First-principles data

W2CoB2 (Immm)
functional: r2SCAN+rVV10
V/N: 10.1 Å³ per atom
measured: volume 10.26 Å³/atom (diffraction)

Dy2Te5O13 (P-1)
functional: HSE06
remark: 4f levels left out
calculated energy gap: 4.18 eV

Ca4CoO6 (R-3c, #167)
functional: r2SCAN+rVV10
rigidity modulus: 67 GPa
Young's modulus: 171 GPa

YZrGe (P4/nmm, #129)
functional: r2SCAN+rVV10
compression modulus: 89 GPa

Cu3TaTe2Se2 (Cmm2, #35), neutral Cu vacancy
functional: r2SCAN+rVV10
change in net magnetic moment per vacancy: 0.00 Bohr magnetons

Rh8Sb23 (Pm, #6), spin-unpolarized
functional: r2SCAN
ρ_calc: 7.50 g/cm³
atomization energy per atom: 3.64 eV per atom
electronic density of states at the Fermi level N(E_F): 0.225 per eV per atom

Sc9Al3O2 (P-3m1)
functional: r2SCAN+rVV10
ρ_calc: 3.38 g/cm³
energy relative to the most stable decomposition products: 18 meV per atom
atomization energy per atom: 5.12 eV per atom
electronic density of states at the Fermi level N(E_F): 0.62 per eV per atom

orthorhombic perovskite HoGaO3, neutral O vacancy
functional: r2SCAN
remark: 4f moments left out
change in net magnetic moment per vacancy: 0.00 Bohr magnetons